Simulation summary

Crystal; Symmetry; Case; Theory; net magnetization [μB per atom]; measured
Sr₂Ni₃O₅; Immm, #71; -; PBE+U; 0.00; -
Li₂MgMn₃O₈; R3̄m, #166; +2.4% uniaxial strain along [0001]; PBE; 0.64; Li2MgMn3O8 (P4332): net moment 0.643 μB/atom (roughly, at 1.8 K, by magnetisation measurements, on a polycrystal)
MgFeF₄; Cmmm, #65; -2.25% uniaxial strain along [001]; PBE; 0.67; -
CeTi₂Si₂Sb; P4mm, #99; -; PBE; 0.14; -